formula & space group & case & method & remark & result & experiment \\
\hline
monoclinic NiAs$_2$ & No. 15 & - & HSE06 & - & magnetic moment 0.00 μB per atom & - \\
tetragonal YNi$_2$Ge$_2$ & No. 139 & - & r²SCAN & - & shear modulus 56 GPa; Young's modulus 146 GPa & - \\
orthorhombic Si$_2$Te & No. 63 & - & r2SCAN+rVV10 & - & bulk modulus 38 GPa & - \\
NaH & Fm-3m & - & the relaxation of a second structure type (r2SCAN+rVV10) & - & calculated change of the functional's gap to the zinc-blende form -0.38 eV; change of volume to the zinc-blende form 27.2 % & - \\
hexagonal Zr$_5$Pb$_3$ & No. 193 & - & r²SCAN & - & shear modulus 44 GPa; Young's modulus 117 GPa & - \\
Ge2Sb2Se5 & P-3m1 & - & rev-vdW-DF2 & - & calculated band gap 0.00 eV & - \\
cubic Y$_{12}$Ni$_6$Pb & No. 204 & (321) face, no spin & PBEsol & - & work function 3.29 eV & - \\
Y3Zr2N4 & P-3m1 & (02-27) surface & r²SCAN & - & surface energy 1.25 J/m² & - \\
monoclinic Ga$_8$O$_5$(BO$_4$)(BO$_3$)$_3$ & No. 8 & - & r²SCAN & - & formation energy -2.23 eV per atom & - \\
orthorhombic SrCaMgAs$_2$ & No. 36 & - & derived from diffusion Monte Carlo on cohesion (with LDA's fixed nodes) and from the RPA on formation and cohesion (on r2SCAN's orbitals) & - & shortfall of the RPA's cohesive energy 0.16 eV per atom & - \\
triclinic LaNiIrO$_6$ & No. 1 & - & r²SCAN & - & formation energy -1.53 eV per atom & - \\
elpasolite Cs$_2$KScCl$_6$ & No. 225 & - & HSE06 & - & calculated least direct gap 5.69 eV & - \\
BaCu5As3 & Cmcm & - & r²SCAN & - & shear modulus 38 GPa; Young's modulus 100 GPa & - \\
alpha-LiAlO$_2$ & No. 166 & gap: G0W0, wavelength: 150, thickness: 500 & r2SCAN with independent particles and G0W0's gap, where absorption reaches 1 per μm & by direct transitions alone, 0.11 eV above the indirect gap & photon energy at which absorption reaches 1 per μm 10.21 eV & - \\
cubic MgCuAs & No. 216 & (110) face & r²SCAN & perhaps lowered by a distortion & surface energy 0.89 J/m² & - \\
MnFe3Ge8 & P4/mmm & - & r²SCAN & - & volume 15.6 Å³ per atom & - \\
C14 WBe2 & P63/mmc & (10-10) surface & r²SCAN & - & surface energy 3.51 J/m² & - \\
monoclinic Li$_4$Mn$_2$Si$_3$O$_{10}$ & No. 15 & - & derived from the RPA on the spins' coupling (on r2SCAN+U's orbitals) & too small to rank the orders & lead of the best antiparallel order over parallel spins by the RPA 2 meV per magnetic atom & - \\
monoclinic Ca$_3$RuO$_6$ & No. 14 & - & constrained RPA (on r2SCAN's bands without spin) & - & Hund's coupling J in the frontier d bands by constrained RPA 0.21 eV; ratio of the cost of moving an electron between two ions to its orbitals' spread by hopping 2.53; ratio U/W of the frontier d bands by constrained RPA 2.69; repulsion U in the frontier d bands by constrained RPA 2.5 eV & - \\
cubic Co$_2$TaGa & No. 225 & - & r²SCAN & - & volume 12.9 Å³ per atom & volume 12.99 Å³/atom (diffraction) \\
monoclinic Cd$_2$Sn$_2$As$_3$N & No. 5 & (100) face & r²SCAN & - & surface energy 0.62 J/m² & - \\
cubic Cs$_2$KAsF$_6$ & No. 225 & - & AFQMC on cohesion (with the RPA's size correction) & - & cohesive energy by AFQMC 3.745 eV per atom; share of the cohesive energy that comes from correlation 40 % & - \\
tetragonal Ca$_2$Zn$_7$Al & No. 115 & (112) face & PBEsol & - & surface energy 0.94 J/m² & - \\
tetragonal AgInS$_2$ & - & - & r2SCAN+rVV10 & - & formation energy -0.55 eV per atom & - \\